First-principles data

According to SevenNet-l3i5 (machine-learned potential), BaCdPt<sub>2</sub>In (F222, no. 22) (remark: without LO-TO splitting) has a top zone-centre optical mode of 135 cm-1. At the MACE-MPA-0 (machine-learned potential) level, Hf<sub>2</sub>RhAg<sub>3</sub> (P4mm, no. 99) (remark: without LO-TO splitting) shows a top zone-centre optical mode of 157 cm-1. According to PET-OMat-S (machine-learned potential), MoNi2 (Fd-3m) (on the lattice of NbNi2) (remark: without LO-TO splitting) has a top zone-centre optical mode of 375 cm-1. According to r2SCAN, Mg2CdZnTe4 (Pmm2) (+3.38% shear strain between [010] and [100]) (remark: without LO-TO splitting) has a top zone-centre optical mode of 264 cm-1. According to GFN1-xTB (tight binding), NiSi2 (Fm-3m) (-0.75% biaxial strain in the (110) plane) (remark: without LO-TO splitting) has a top zone-centre optical mode of 201 cm-1. According to PET-MAD-S 1.6 (machine-learned potential), Zn2Hg2SeTe3 (P3m1) (-0.8% biaxial strain in the (10-10) plane) (remark: without LO-TO splitting) has a top zone-centre optical mode of 192 cm-1. In the lab, unstrained AlAs (zinc blende, F-43m) shows a highest zone-centre phonon of 363 cm⁻¹ (Raman). According to PET-MAD-S 1.6+D3(BJ) (machine-learned potential), SC16 AlAs (cell parameters taken from GaAs) (remark: without LO-TO splitting) has a top zone-centre optical mode of 375 cm-1. According to Stillinger-Weber (force field), Zn<sub>2</sub>STe (P3m1, no. 156) (uniaxial strain ε = +1% along [11-20]) (remark: without LO-TO splitting) has a top zone-centre optical mode of 438 cm-1. According to r2SCAN, Mg<sub>2</sub>C<sub>3</sub> (Pnnm, no. 58) (under biaxial strain of -2.4% in the (001) plane) (remark: without LO-TO splitting) has a top zone-centre optical mode of 1783 cm-1. At the HSE06 level, BeHg<sub>3</sub>S<sub>4</sub> (P-43m, no. 215) (remark: without LO-TO splitting) shows a top zone-centre optical mode of 467 cm-1. At the PET-OMAD-S (machine-learned potential) level, BaMg4Ge3 (P4/mmm) (remark: without LO-TO splitting) shows a top zone-centre optical mode of 278 cm-1. At the vdW-DF3-opt2 level, SrP (Immm, no. 71) (cell parameters taken from SrAs) (remark: without LO-TO splitting) shows a top zone-centre optical mode of 377 cm-1. At the r2SCAN level, Y<sub>6</sub>C<sub>2</sub>NO<sub>3</sub> (C2/m, no. 12) (at 6 gigapascals) (remark: without LO-TO splitting) shows a top zone-centre optical mode of 585 cm-1. At the r2SCAN level, RaSrMgMoO<sub>6</sub> (F-43m, no. 216) (cell parameters taken from BaSrMgMoO<sub>6</sub>) (remark: without LO-TO splitting) shows a top zone-centre optical mode of 808 cm-1. At the PET-OMat-S (machine-learned potential) level, VZrTaO<sub>6</sub> (P4<sub>2</sub>nm, no. 102) (remark: without LO-TO splitting) shows a top zone-centre optical mode of 794 cm-1. At the r2SCAN level, ScAlPAs (R3m, no. 160) (remark: without LO-TO splitting) shows a top zone-centre optical mode of 422 cm-1. At the rVV10 level, WHfS<sub>3</sub>Se (P3m1, no. 156) (remark: without LO-TO splitting) shows a top zone-centre optical mode of 335 cm-1. At the optPBE-vdW level, Au<sub>2</sub>ZnSiTe<sub>4</sub> (I-4, no. 82) (remark: without LO-TO splitting) shows a top zone-centre optical mode of 303 cm-1. At the PET-OMAD-S+D3(BJ) (machine-learned potential) level, SiSSe (Ima2, no. 46) (under biaxial strain of +1% in the (010) plane) (remark: doubtful: it relaxed to a cell whose proportions differ from the given one's by over 8%; without LO-TO splitting) shows a top zone-centre optical mode of 568 cm-1. At the SevenNet-l3i5 (machine-learned potential) level, VTaC (R3m, no. 160) (remark: without LO-TO splitting) shows a top zone-centre optical mode of 664 cm-1. According to PBEsol, BaAlGaPo<sub>4</sub> (I222, no. 23) (remark: without LO-TO splitting) has a top zone-centre optical mode of 279 cm-1. At the LDA level, CsHgInBr<sub>6</sub> (P312, no. 149) (remark: without LO-TO splitting) shows a top zone-centre optical mode of 192 cm-1. At the SevenNet-l3i5 (machine-learned potential) level, BaIrSiO<sub>6</sub> (P312, no. 149) (uniaxial strain ε = -2% along [11-20]) (remark: without LO-TO splitting) shows a top zone-centre optical mode of 702 cm-1. At the PET-OMat-S (machine-learned potential) level, MnRuPtAl (F-43m, no. 216) (remark: without LO-TO splitting) shows a top zone-centre optical mode of 291 cm-1.